First-principles data

crystal  symmetry  system  method  remark  result  experiment
triclinic MoPt2Se2S3Te  P1  -  CAM-B3LYP  doubtful: it includes the strain energy of another functional's geometry  energy of mixing from MoPt2Se5Te and MoPt2S5Te in the Cm structure 0.206 meV/atom  -
orthorhombic La5Si3O  Fmmm  Ga_Si defect (9-fold site), 1 out of 12  PBEsol  -  density of states within about 0.4 eV of the Fermi level 0.845 states/eV per atom  -
Ta5Ru  C2/m  (100) surface, 19.4 Å film  r²SCAN  -  surface energy 3.31 J/m2  -
Zr6C5  C2/m  (110) surface, 14.2 Å film  r²SCAN  -  surface energy 2.52 J/m2  -
triclinic Cd4As7P  P1  -  HSE06  -  calculated band gap 1.70 eV  -
monoclinic barium calcium iron selenide Ba2CaFeSe6  C2/m  -  PBEsol  -  volume 27.2 Å³/atom  -
tetragonal TiNb2CN2  I4/mmm  (1 1 0) surface plane, 6.5 Å thick  HISS  -  density of states within about 0.2 eV of the Fermi level 0.255 states/eV per atom  -
IrCo3Ni  R3m  (11-20) surface, 6.4 Å film  PBEsol  -  net moment 1.22 μB/atom  -
tetragonal lithium manganese antimonide LiMnSb  P4/nmm  Sb_i^0 defect, 24 atoms per supercell  r²SCAN  -  largest shift of a host atom 2.606 Å  -
trigonal Ba2SeH2  P-3m1  (10-11) surface plane, 17.3 Å thick  SCAN+rVV10  -  ionization energy 3.07 eV  -
monoclinic KGeF2Cl  P21/m  V_F^0 defect, 40-atom host supercell, chemical potentials taken from the elemental phases  PBEsol  -  defect formation energy 4.75 eV  -
monoclinic strontium calcium indium arsenide Sr2CaIn2As4  C2/m  (0 1 0) surface plane, 8.5 Å thick  HSE06  -  calculated band gap 0.34 eV  -
Sc4CBiPb  Cmcm  -  r²SCAN  -  density of states within about 0.4 eV of the Fermi level 0.598 states/eV per atom; energy of mixing from Sc4CPb2 and Sc4CBi2 in the I4/mmm structure -6.379 meV/atom  -
cubic intermetallic NiRh3Al8  Pm-3m  -  MACE-MPA-0 (machine-learned potential)  -  bulk modulus 111 GPa  -
trigonal TlAlMo2O8 (thallium aluminum molybdate)  P-3m1  V_O^0 defect (1-fold site), 36 atoms per supercell  HISS  -  calculated gap between filled and empty levels 3.190 eV  -
CaCl2 (calcium dichloride)  -  film, in (101) orientation,, ~14 Å thick, outermost Cl replaced by I  GW (G0W0 from r²SCAN)  -  calculated band gap 6.88 eV  -
hexagonal intermetallic CaZn  P63/mmc  Mg_Zn defect (site 2 of 2), 1 out of 16  LDA  -  density of states within about 0.4 eV of the Fermi level 0.778 states/eV per atom  -
Sc2Pt9Zn  P4/mmm  neutral Sc vacancy, 24-atom cell  r²SCAN  -  mean outward shift of the defect site's first shell of neighbours -0.046 Å; largest shift of a host atom 0.115 Å  -
infinite-layer CaCuO2  -  Cl_O defect, 1 out of 16  r²SCAN  -  lattice constant a 3.901 Å; lattice constant c 3.191 Å; mean distance from the doped site to its 2 nearest neighbours 2.120 Å; change in volume per atom 4.413 %  -
monoclinic GeSiC3  Cm  Sn_C defect (site 6 of 6), 1 out of 18  GFN1-xTB (tight binding)  -  density of states within about 0.4 eV of the Fermi level 0.132 states/eV per atom  -
monoclinic ZrGe2O6  C2/c  -  DD-RSH-CAM  -  calculated widest gap near the Fermi level 8.192 eV; calculated gap between filled and empty levels 8.192 eV  -
inverse perovskite Sr3GeO  Pnma  -  r²SCAN  -  lattice constant a 7.156 Å; lattice constant b 10.11 Å; lattice constant c 7.131 Å  a = 7.133, b = 10.097, c = 7.145 Å (diffraction, on the paper's own axes)
orthorhombic Zn3V2O8 (trizinc divanadate)  Cmce  -  HSE06  -  energy of formation -2.02 eV/atom  -
trigonal intermetallic Pt5Cu7  P3m1  Ga_Pt defect (site 2 of 5), 20% Ga doping  r²SCAN  -  density of states within about 0.4 eV of the Fermi level 0.439 states/eV per atom  -